With r2SCAN, we obtain for TmMnO3 (P63cm) (remark: 4f levels left out) a calculated energy band gap of 1.02 eV.
With HSE06, we obtain for ordered In0.5GaAl0.5O3 (C2/m) a calculated energy band gap of 4.09 eV.
With HSE06, we obtain for Be8MoMg7Si16P32 (I-4) a calculated energy band gap of 1.02 eV.
Calculations on Al6Sr2O11 (Pnnm) (start: r²SCAN) with GW (G₀W₀@r²SCAN) yield a calculated energy band gap of 7.32 eV.
Calculations on CuAlTe2 (I-42d) with HSE06 yield a calculated energy band gap of 2.20 eV. As measured, it has a band gap of 2.06 eV.
With r2SCAN, we obtain for GaMg2AsN4 (Pmn21) a calculated energy band gap of 2.63 eV.
Calculations on Rh5Y8C12 (C2/m) with r2SCAN yield a calculated energy band gap of 0.00 eV.
With HSE06+D3, we obtain for NaGe2N3 (Cmc21) a calculated energy band gap of 4.28 eV.
With HSE06, we obtain for alpha-PbO (P4/nmm) a calculated energy band gap of 1.87 eV. When it is measured, the band gap is 1.92 eV (α-PbO litharge, tetragonal).
Calculations on SiAs4Se8 (F-43m) with r²SCAN+rVV10 yield a calculated energy band gap of 0.70 eV.
With evGW0, we obtain for 6H hexagonal perovskite rubidium magnesium chloride a calculated energy band gap of 8.64 eV.
With r2SCAN, we obtain for Ga9In2Ru5 (I4/mmm) a calculated energy band gap of 0.00 eV.